DFT results

CdZn2S3 (cadmium zinc sulfide) (P3m1, #156), Zn-site Al (AlZn) (site 2 of 4), 1 out of 12 by PBE -> theoretical largest spacing between adjacent energy levels near the Fermi level 1.136 eV, theoretical highest occupied to lowest unoccupied eigenvalue gap 0.000 eV
MoSSe (P-6m2, #187), neutral Se antisite on the S site (SeS), 24-site supercell by HSE06 (remark: doubtful: the step to a band edge, which was taken from another method's bands, may not hold here) -> theoretical largest spacing between adjacent energy levels near the Fermi level 1.205 eV, theoretical highest occupied to lowest unoccupied eigenvalue gap 1.205 eV; vs measured: MoSSe (P3m1): optical gap = 1.68 eV (film, 1 layer, photoluminescence)
MgZnSn2O6 (R3) by PBEsol -> theoretical largest spacing between adjacent energy levels near the Fermi level 1.962 eV, theoretical highest occupied to lowest unoccupied eigenvalue gap 1.962 eV
rutile-type SiO2, neutral vacancy on the O sublattice (VO), 24-site supercell by PBE -> theoretical largest spacing between adjacent energy levels near the Fermi level 3.453 eV, theoretical highest occupied to lowest unoccupied eigenvalue gap 3.453 eV; vs measured: undoped SiO2 (P42/mnm): optical gap = 8.75 eV (single crystal, 290 K, optical absorption threshold)